Computed values

NbTi3Si2Ge2 (space group Pmm2), +0.8% biaxial strain in the (001) plane / GGA-PBEsol / mean density of states in a window of roughly ±0.2 eV centred on E_F 0.508 states/eV per atom / E_strained − E_unstrained 1.607 meV/atom / mean biaxial stress (tension positive) 2.355 GPa
ZnAl2GeO6 (space group I4/m) / GGA-PBEsol / orientationally averaged effective hole mass (harmonic average) 1.455 m₀
GaAlN2 (space group P3m1) / HSE06@PBE / calculated band-gap energy 4.29 eV
tetragonal Li2SrSnS4 (space group I-42m), +1.2% uniaxial strain along [100] / GGA-PBEsol / calculated band-gap energy 2.39 eV; vs measured: unstrained Li2SrSnS4 (tetragonal, I-42m): band gap 3.1 eV
CrB-type calcium monosilicide / PET-OMat-S (machine-learned potential) / mean atomic volume 23.8 Å^3/atom; vs measured: volume 24.22 Å³/atom (diffraction)
trigonal KNaCl2 (space group P-3m1), +0.75% biaxial strain in the (0001) plane / rev-vdW-DF2 / m_e* 0.42 m₀
monoclinic Pb2ZnSSe2 (space group Cm) / DFT-LDA / ΔH_f -0.50 eV/atom
AgMn3NbO6 (space group R-3c) / PBE+U / lattice parameter a 9.223 Å / c lattice constant 11.53 Å
WPI, two-dimensional crystal, on the lattice of WPBr / GGA-PBE (remark: doubtful) / ionization potential (IP) 5.50 eV
Ge2BiAsTe5 (space group P3m1), P3m1 order with 30% unlike pairs / rev-vdW-DF2 / ΔH_f -0.10 eV/atom
hexagonal yttrium oxide (space group P6/mmm) / PET-OMat-S+D3(BJ) (machine-learned potential) / mean atomic volume 18.5 Å^3/atom; vs measured: Y2O3 (Ia-3): volume 14.81 Å³/atom (diffraction)
hexagonal PNbS4 (space group P-6m2) / PBE+D3(BJ) / ΔH_f -0.48 eV/atom
rhombohedral Sc6InN7 (space group R-3m) / PET-OMat-S (machine-learned potential) / ΔH_f -1.64 eV/atom
tetragonal WAs (space group I41md) / PET-OMAD-S (machine-learned potential) / mean atomic volume 16.0 Å^3/atom
glaserite-type K3NaCr2O8, +2% biaxial strain in the (10-10) plane, other dimensions held / GGA-PBEsol / mean nearest-neighbour distance 1.928 Å / smallest first-neighbour distance of chromium 1.630 Å / longest Cr–neighbour distance in the first coordination sphere 1.657 Å
cubic cesium hexachlororuthenate(IV) (space group Fm-3m), +1.5% uniaxial strain along [001] / TPSS / calculated band-gap energy 0.00 eV
triclinic Na5H7Se4O18 (space group P-1), +1.2% biaxial strain in the (010) plane / r²SCAN / calculated E_g^dir 4.263 eV
cubic CsPbCl3 (space group Pm-3m) / PET-OMAD-S (machine-learned potential) (remark: without LO-TO splitting) / highest optical phonon frequency at Γ 137 cm⁻¹
SnHf5N8 (space group R-3m), -3% biaxial strain in the (0001) plane, other dimensions held / GGA-PBE / calculated band-gap energy 1.43 eV
Ga6Se2Te7 (space group C2/m) / r²SCAN+D3(BJ) / mean density of states in a window of roughly ±0.4 eV centred on E_F 0.332 states/eV per atom
orthorhombic ZrNbSi2 (space group Pmc21) / GGA-PBE / mean density of states in a window of roughly ±0.2 eV centred on E_F 0.457 states/eV per atom
rhombohedral magnesium cyanamide (space group R-3m) / GW (G₀W₀@PBE) / calculated band-gap energy 6.14 eV
monoclinic SbBiN2O (space group Cc), +1.8% shear strain between [010] and [001] / r²SCAN / E_strained − E_unstrained 0.662 meV/atom / shear stress component 0.707 GPa
hexagonal TiCoGe (space group P-62m) / GGA-PBE / mean atomic volume 13.8 Å^3/atom
trigonal ZrWC (space group P3m1), -2.25% biaxial strain in the (11-20) plane / GGA-PBEsol / mean density of states in a window of roughly ±0.2 eV centred on E_F 0.574 states/eV per atom / ⟨v_F⟩ 2.339 10⁵ m/s
AgAuO (space group Cmme), +1.6% uniaxial strain along [100] / PBE0@PBE / calculated E_g^dir 2.457 eV
monoclinic Co2SnWO7 (space group Cm) / GGA-PBE (remark: doubtful: it includes the strain energy of another functional's geometry) / ΔH_f -1.36 eV/atom
monoclinic PbSnSSe (space group Pm), -1% biaxial strain in the (001) plane / GLLB-SC / calculated E_g^dir 1.465 eV
tetragonal PZT 50/50 (space group I4/m) / GGA-PBE / calculated band-gap energy 2.13 eV
SbOBr, sheet / DFT-LDA / E_vac − E_CBM 5.51 eV
tetragonal ScFeO3 (space group P4mm) / MACE-MPA-0 (machine-learned potential) (remark: not the ground state) / mean atomic volume 12.8 Å^3/atom
Sr2TiHfO6 (space group P4/mmm) / GGA-PBEsol / mass per unit volume 6.446 g/cm³ / mean nearest-neighbour distance 2.137 Å / lattice parameter a 5.644 Å / c lattice constant 4.024 Å / mean bond length between the Hf site and its 6 nearest neighbours 2.039 Å